## Si2CN (R-3m)
DFT (LDA) results
atomic volume: 9 Å3/atom

## Fe5Ni3Pt2 (R-3m)
EAM (force field) results
Voigt–Reuss–Hill shear modulus: 62.09 GPa
VRH Young's modulus: 168.1 GPa
C11: 318.9 GPa
C12: 144.9 GPa
C13: 112.2 GPa
C33: 346.8 GPa

## ZnIn2PbO6 (P-6m2), on the lattice of ZnIn2SnO6
DFT-PBEsol results
computed electronic band gap: 0.0 eV

## Ga$_{2}$AlN$_{3}$ (P3m1, #156), (11-20)-plane biaxial strain: +2%
HSE06@PBE results
computed E$_{g}$ (direct): 3.369 eV
experiment: Ga2AlN3 (alloy, P63mc): band gap 4.09 eV (film, photoluminescence peak)

## WMoSSe$_{3}$ (P3m1, #156), +3% shear deformation between [1-100] and [11-20]
DFT-PBE results
reciprocal of the direction-averaged inverse hole effective mass: 0.915 m_e

## cubic perovskite AlLaO$_{3}$, under uniaxial strain of +1% in the [110] direction
DFT-r2SCAN results
computed E$_{g}$ (direct): 4.020 eV
experiment: unstrained AlLaO3 (perovskite, R-3c): band gap 5.6 eV

## BiSbS$_{3}$, two-dimensional crystal, +1.6% in-plane biaxial strain
DFT-r2SCAN results
remark: doubtful
electron affinity (EA): 5.5 eV

## SiGe5N8 (I-4), +1% biaxial strain in the (001) plane
HSE06@PBE results
computed electronic band gap: 3.3 eV

## SnHfO$_{4}$ (F-43m, #216)
r²SCAN+D3(BJ)-ATM results
atomic volume: 29 Å3/atom

## SbGa3PAs3 (Pm)
DFT-PBEsol results
DOS near E$_{F}$ (about ±0.2 eV): 0.170 states/eV per atom

## WGe (P2$_{1}$3, #198)
PET-MAD-S 1.6 (machine-learned potential) results
atomic volume: 15 Å3/atom

## ZrVWC$_{2}$ (R3m, #160), (0001)-plane biaxial strain: +1.2%
DFT-PBEsol results
relative change in the (0001) interplanar spacing: -0.843 %

## body-centered cubic W
WC+SOC results
computed electronic band gap: 0.0 eV
experiment: band gap 0 eV (a metal, no gap)

## Ca$_{2}$TiTaO$_{6}$ (I4/m, #87)
MACE-MPA-0 (machine-learned potential) results
atomic volume: 12 Å3/atom

## rock-salt NbC (Fm-3m, #225)
DFT-PBE results
remark: without LO-TO splitting
highest phonon wavenumber at q = 0 (without LO–TO splitting): 517 cm^-1
experiment: zone-centre TO phonon 17 THz (zone-centre optical mode, TO and LO not distinguished)

## MgZnAsI (P3m1, #156)
PBE+D3(BJ) results
bulk modulus B: 27 GPa